Computed values

Within r2SCAN+rVV10, KNaCoO3 (Cc) is found to have a maximum local moment m_max of 2.78 μB, a magnetization of 0.00 T and an energy by which FM order is favored over the best competing order of -303 meV per magnetic atom. Within DFT-r2SCAN, LaCd2 (P6/mmm) (remark: the magnetic order is undecided) is found to have a net magnetic moment μ of 0.0 Bohr magnetons per atom. Within r2SCAN+rVV10, ordered Ta₁.₅Nb₀.₅Te (Pmma) is found to have a computed energy band gap of 0.0 eV. Within DFT-r2SCAN, titanium(III) phosphate (I4₁/amd) is found to have a net magnetic moment μ of 0.2 Bohr magnetons per atom. Within DFT-HSE06, Ta₄CaO₁₁ (P6₃22) is found to have a computed energy band gap of 5.2 eV. Experiment gives it a band gap of 4.5 eV (optical transmission). CrAs₂O₇ (P1) was studied in r2SCANh, where its maximum local moment m_max equals 1.68 μB, its magnetization equals 0.20 T and its energy by which FM order is favored over the best competing order equals 0.0 meV per magnetic atom. Ta₂UC₃ (P3̄m1) was studied in DFT-r2SCAN (remark: the magnetic order is undecided), where its net magnetic moment μ equals 0.0 Bohr magnetons per atom. Within r2SCAN+U, dibarium ferrite (Ama2) is found to have a computed energy band gap of 2.1 eV.